Computed values

Crystal	Symmetry	System	Functional	Remark	Calculated band gap [eV]	measured
FeCo5Al6	Cmmm	(010) surface, 12.0 Å film	HSE06	-	0.00	-
Hf4CoBi2	I4/mcm, tetragonal	(100) face, 10.9 Å thick film	r2SCAN+rVV10	-	0.00	-
Al2V2O7	C2/c, monoclinic	(001) face, 9.7 Å thick film	r2SCAN+D3(BJ)-ATM	-	0.50	-
rhombohedral BaBiO3	R-3	(10-10) surface, 3.6 Å film	HSE06	-	2.38	-
SnGe2Se2Te	Cmc21	(110) surface, 5.7 Å film	HSEsol	-	1.33	-
La3Al2Sn2	Immm, orthorhombic	(100) face, 11.0 Å thick film	HSEsol	-	0.00	-
Ba2PtPd	-	(100)-oriented slab, ≈11-Å-thick layer with the outermost Pd substituted by Au, indices in the ordered crystal's lattice basis	HSE06	-	0.00	-
Hf3Ru2Pd	-	(101) film, about 12 Å thick ({310} on the underlying cubic axes)	HSE12s	-	0.00	-
AgSbTe2	C2/m, monoclinic	(010) face, 8.6 Å thick film	HSE06	-	0.48	bulk AgSbTe2 (alloy, Fm-3m): band gap 0.3 eV (optical reflectance)
Pd7InSb2As2	C2/m	-	HSE06	-	0.00	-
Rb2CdF2Cl2	-	(100)-oriented slab, ≈9-Å-thick layer with the outermost Cd substituted by Zn, indices in the ordered crystal's lattice basis	vdW-DF-cx	-	3.88	-
HfPd2Cu	Pmmn, orthorhombic	(100) face, 4.5 Å thick film	r2SCAN+SOC	-	0.00	-
NaCl-type PuAs	-	-	r2SCAN-L	-	0.00	-
NiCuS4	C2/c, monoclinic	2D sheet, thickness 1 layer	TM	-	0.00	-
RbNbS3	Cmc21	(010) surface, 18.2 Å film	HSE06	-	0.42	-
anti-CdCl2-type Cs2O	-	-	LDA	-	0.79	band gap 2.0 eV (approximate)
AuSnAs	-	(11-20) film, about 8 Å thick (on the ordered crystal's own axes), with Ag for the outermost Au	HSE06	-	0.00	-
Ba2GeO2Te2	P21/m	(110) surface, 9.3 Å film	HSE06	-	1.69	-
YSc2Pd3	P4/mmm, tetragonal	(110) face, 4.7 Å thick film	HSEsol	-	0.00	-
AuPd2InSn2	-	(10-10)-oriented slab, ≈12-Å-thick layer with the outermost Sn substituted by Pb, indices in the ordered crystal's lattice basis	PBEsol	-	0.00	-
tetragonal YSF	-	(100) face, 9.3 Å thick film	HSE06	-	2.98	-
CoPTe	Pmn21, orthorhombic	(100) face, 7.2 Å thick film	HSE06	doubtful	0.36	-
In2GaP2As	I-4m2	(100) surface, 4.1 Å film	LDA	-	1.24	-
Sc3GeS2	P-3m1, trigonal	-	r2SCAN	-	0.00	-